We ran rigid-ion Morse (force field) on TiSi2O6 (C222) ((001) biaxial strain, ε = -2%) and found that its atomic volume is 15.3 A^3/atom.
We ran r2SCAN on In4BrClI2 (Cm) and found that its atomic volume is 34.8 A^3/atom.
When Ti3MoN2 (Pc) is calculated with PBEsol, the atomic volume is 12.1 A^3/atom.
We ran CHGNet 0.3.0 (machine-learned potential) on WNb2C3 (P-3m1) (at a pressure of 7.5 GPa) and found that its atomic volume is 10.8 A^3/atom.
When LaYSc2O6 (P-3m1) ((0001) biaxial strain, ε = -0.5%) is calculated with r2SCAN, the atomic volume is 14.3 A^3/atom.
When GeSc2Se2Te2 (R3m) (at a pressure of 1 GPa) is calculated with PBE+D3(BJ), the atomic volume is 25.7 A^3/atom.
When RuNiAl2 (P4/mmm) (-0.8% strain applied along the [001] axis) is calculated with PW91, the atomic volume is 12.9 A^3/atom.
We ran PBE on Ag5CuSn2 (Pmm2) ((010) biaxial strain, ε = -2%) and found that its atomic volume is 18.4 A^3/atom.
When Pt2Si3 (P6_3/mmc) ((0001) biaxial strain, ε = -1.5%) is calculated with PBE, the atomic volume is 15.9 A^3/atom.
When Li2HfMoO6 (R-3) is calculated with LDA, the atomic volume is 10.3 A^3/atom.
We ran rev-vdW-DF2 on 1T-tin diselenide (P-3m1) (-1% strain applied along the [1-100] axis) and found that its atomic volume is 26.8 A^3/atom. Experimentally, unstrained SnSe2 (P-3m1) has a volume of 25.73 Å³/atom (diffraction).
When Hf2SnSiO8 (Immm) is calculated with PBE, the atomic volume is 11.4 A^3/atom.
When Ni (P6/mmm) is calculated with PBEsol, the atomic volume is 10.6 A^3/atom. In the lab, Ni (Fm-3m) shows a volume of 10.94 Å³/atom (diffraction).
When Cu (copper) is calculated with r2SCAN+rVV10, the atomic volume is 11.3 A^3/atom. In experiments on it, the volume is 11.81 Å³/atom (diffraction).
We ran PBE on RhCo3 (Cmc2_1) and found that its atomic volume is 11.9 A^3/atom.
When Sc3GaO6 (R3) is calculated with r2SCAN, the atomic volume is 11.2 A^3/atom.
We ran PBEsol on Cd2Hg2SeSTe2 (Pmm2) and found that its atomic volume is 30.5 A^3/atom.
When La2Co3 (Cmce) (+2.4% strain applied along the [001] axis) is calculated with PET-OMat-S (machine-learned potential), the atomic volume is 19.1 A^3/atom. As measured, unstrained La2Co3 (Cmce) has a volume of 19.59 Å³/atom (diffraction).
When Cd3SeTe2 (Imm2) ((001) biaxial strain, ε = +0.75%) is calculated with bond-order (force field), the atomic volume is 31.9 A^3/atom.
We ran PET-OMat-S (machine-learned potential) on In3PAs2 (P3m1) (P3m1 atomic arrangement with 17% mixed pairs) and found that its atomic volume is 28.6 A^3/atom.
We ran GFN1-xTB (tight binding) on cubic gallium nitride and found that its atomic volume is 12.9 A^3/atom. When GaN (P63mc) is measured, the volume is 11.52 Å³/atom (diffraction).
When LiVSSe (Cm) is calculated with PET-OMat-S (machine-learned potential), the atomic volume is 16.3 A^3/atom.
When AlAs (aluminum arsenide) is calculated with PBE, the atomic volume is 23.5 A^3/atom. When it is measured, the volume is 22.67 Å³/atom (diffraction).
We ran PET-MAD-S 1.6 (machine-learned potential) on Na4LiBr5 (I4/mmm) (+1% strain applied along the [001] axis) and found that its atomic volume is 25.5 A^3/atom.